Computed values

At the DFT-PBEsol level, a phosphorus dopant on a sulfur site (P_S) in a sheet of indium(II) sulfide (with 12.5% phosphorus) shows a height between the outermost atoms of 5.093 Å, a mean distance from the doped site to its 3 nearest neighbours of 2.483 Å and a change in area per atom of 2.879 %.
At the MS2 level, WNbHf2O8 (space group #1) (remark: doubtful: it includes the strain energy of another functional's geometry) shows an energy of mixing from HfWO4 and HfNbO4 in the Pc structure of 1.608 meV/atom.
At the DFT (r2SCAN) level, an iodine dopant on a tellurium site (I_Te) (site 2 of 2) in Zr2SSe2Te (space group #156) (1 of 8 replaced) shows a density of states within about 0.4 eV of the Fermi level of 0.312 states/eV per atom.
At the DFT-PBE level, rock-salt ZnO (space group Fm-3m) shows an energy of formation of -1.3 eV/atom. Experiment gives ZnO (hexagonal, P63mc) a formation enthalpy of -348 kJ/mol (293 K).
According to SevenNet-0 (machine-learned potential), the (100) facet of stishovite (silicon dioxide) (6.4 Å thick film) has a surface energy of 1.1 J/m2. Measurements on SiO2 (phase not stated) find a mean surface energy of 0.287 J/m² (surface free energy in vacuo).
At the RPBE+D3 level, a slab cut parallel to the (001) plane of indium monoiodide (approx. thickness 12 Å, K instead of the outermost In) shows an ionization energy of 4.0 eV.
At the DFT-PBE level, a VTiO4(010) slab (space group #65) (6.5 Å thick film) (remark: doubtful: it includes the strain energy of another functional's geometry) shows a surface energy of 0.2 J/m2.
At the MACE-MPA-0 (machine-learned potential) level, Cu8Cd3Mg (space group #115) shows a shear modulus (Hill average) of 35.55 GPa, a Young's modulus (Hill average) of 94.07 GPa, a highest zone-centre vibration of the computed cell of 272.2 cm⁻¹, an energy of mixing from MgCu2 and CdCu2 in the Fd-3m structure of -10.82 meV/atom, a Poisson's ratio (Hill average) of 0.323 and a longitudinal speed of sound in a polycrystal of 4.093 km/s.
At the r2SCAN+SOC level, AgTlSe (space group Pnma) (remark: doubtful: it includes the strain energy of another functional's geometry) shows an energy of formation of -0.3 eV/atom. In experiments on it, the formation enthalpy is -74.3 kJ/mol (298 K, EMF).
According to MACE-MPA-0 (machine-learned potential), PbSiC2 (space group #115) has a volume of 14 Å³/atom.
According to SevenNet-l3i5 (machine-learned potential), a tantalum(V) oxide(010) slab (space group #59) (19.5 Å thick film) has a surface energy of 0.7 J/m2.
At the DFT (r2SCAN) level, a hexagonal trilithium antimonide(0001) slab (space group #194) (16.7 Å thick film) shows an ionization energy of 3.2 eV. Experimentally, Li3Sb (α, Na3As type, P63/mmc) has an ionisation energy of 3.9 eV (photoemissive threshold).
At the HSE06@PBE level, ZnBeO2 (space group #122) shows a computed smallest direct gap of 4.467 eV.
At the DFT-PBE level, NbTaSe8 (space group #89) (remark: doubtful: it includes the strain energy of another functional's geometry) shows an energy of formation of -0.5 eV/atom.
At the PW91 level, the (001) facet of monteponite (cadmium(II) oxide) (20.9 Å thick film) shows a density of states within about 0.2 eV of the Fermi level of 0.042 states/eV per atom.
According to hybrid DFT (HSE06), a two-dimensional (2D) nanosheet of zirconium(IV) sulfide has an ionization energy of 7.0 eV.